As measured, As2Te3 (C2/m) has a volume of 28.25 Å³/atom (diffraction). r2SCAN+rVV10 gives orthorhombic As2Te3 (Pnn2, #34) a volume of 30.7 Å³ per atom.
r2SCAN predicts that monoclinic BaSiO3 (C2/c, #15) has a shear modulus of 34 GPa and a Young's modulus of 87 GPa.
r2SCAN+rVV10 predicts that the (111) surface of Cs2TlAs3P4 (Pnma) has a surface energy of 0.23 J/m².
r2SCAN predicts that an orthorhombic Au3Ag2Rb(130) slab (Cmmm, #65) has a work function of 3.61 eV.
HSE06 predicts that SnCoNb half-Heusler has a calculated least direct gap of 1.68 eV.
the Bethe-Salpeter equation (on r2SCAN's bands) predicts that orthorhombic Pb2BaF6 (Immm, #71) has a binding energy of the lowest singlet exciton by the Bethe-Salpeter equation of 1.215 eV, a height of the first bright exciton above the lowest singlet of 113 meV, a separation of the lowest singlet from the first that isn't dark of 113 meV, a total oscillator strength of the first bright exciton of 4.72 per nm³, a best-polarised oscillator strength of the first bright exciton of 14.2 per nm³ and a height of the lowest singlet exciton above the lowest triplet of 525.9 meV.
r2SCAN+U predicts that monoclinic Ag2Mg2FeP3O12 (C2/c, #15) (temperature: 300) has a share of the heat-carrying phonons' scattering that is by four-phonon collisions at 300 K by the Boltzmann equation in r2SCAN+U of 12.6 % and a free path beyond which half of the heat is carried at 300 K by the Boltzmann equation in r2SCAN+U of 3.6 nm.
r2SCAN gives cubic ordered Hg0.5Zn0.5Ga2O4 (F-43m, #216) an energy of formation of -1.76 eV per atom.
r2SCAN predicts that a monoclinic CoFeSi2(110) slab (P21, #4) has a surface energy of 2.23 J/m².
r2SCAN+rVV10 predicts that orthorhombic HfBa2KTe5 (Cmcm, #63) has a shear modulus of 17 GPa and a Young's modulus of 43 GPa.
r2SCAN predicts that tetragonal TaOBr3 (I4/mmm, #139) has an energy of formation of -1.65 eV per atom.
r2SCAN gives TiSn2O6 (P42/mnm) a volume of 11.6 Å³ per atom.
r2SCAN, without spin-orbit coupling predicts that Li2HgSiO4 (I-42m) has a mean electron mass of 0.37 electron masses.
Measurements on VBiO4 (C2/c) find a thermal conductivity of 1.74 W/(m K) (polycrystal, 96% dense, 295 K, laser flash diffusivity with DSC heat capacity). Boltzmann equation in PET-MAD, on a structure that the potential relaxed and DFT didn't predicts that orthorhombic VBiO4 (Pbcn, #60) (temperature: 300) has a share of the lattice thermal conductivity that is tunnelling between modes at 300 K by the Boltzmann equation in a learned potential of 36.02 %, a share of the heat-carrying phonons' scattering that is by four-phonon collisions at 300 K by the Boltzmann equation in a learned potential of 13.6 %, a free path beyond which half of the heat is carried at 300 K by the Boltzmann equation in a learned potential of 1.7 nm, a lattice thermal conductivity along a at 300 K by the Boltzmann equation in a learned potential of 1.76 W/(m K), a lattice thermal conductivity along b at 300 K by the Boltzmann equation in a learned potential of 1.66 W/(m K) and a lattice thermal conductivity along c at 300 K by the Boltzmann equation in a learned potential of 0.93 W/(m K).
When ScS (NaCl type, Fm-3m) is measured, the density is 3.66 g/cm³ (298 K). r2SCAN gives hexagonal ScS (P63/mmc, #194) (no spin) a density of 3.60 g/cm³, a cohesive energy of 5.61 eV/atom and a states at Fermi level of 0.394 per eV per atom.
r2SCAN+rVV10 gives cubic RuSn3BeF4 (P-43m, #215) a volume of 16.6 Å³ per atom.
HSE06 predicts that LiCu2VO4 (Pmn21) has a calculated least direct gap of 2.76 eV, a density of 4.52 g/cm³ and an energy above competing phases of 51 meV/atom.
r2SCAN gives tetragonal Ti3Li2O6 (I41/amd, #141) an energy of formation of -3.00 eV per atom.
PBEsol predicts that monoclinic Mn3WB4 (Pm, #6) has a phonon-limited resistivity at 300 K along the best direction of 24.01 μΩ cm, a mean spin polarisation of a current that phonons alone scatter of -39 %, a size of the mean spin polarisation of a current that phonons alone scatter of 39 % and a largest spin polarisation along any direction of a current that phonons alone scatter of 52 %.
an optimally tuned hybrid with spin-orbit coupling gives orthorhombic SnTiO4 (Cmm2, #35) a calculated band gap of 4.06 eV.
r2SCAN gives trigonal AlSiAs (P3m1, #156) a bulk modulus of 80 GPa.
In the lab, BiBaO2I (Cmcm) shows a volume of 24.69 Å³/atom (diffraction). HSE06+D3 predicts that orthorhombic BiBaO2I (Cmcm, #63) has a volume of 23.9 Å³ per atom.
r2SCAN predicts that TiNi8Ga3 (Pmma) has an energy of formation of -0.38 eV per atom.
r2SCAN predicts that rhombohedral Sc3Y2Se5 (R-3m, #166) has a shear modulus of 40 GPa and a Young's modulus of 104 GPa.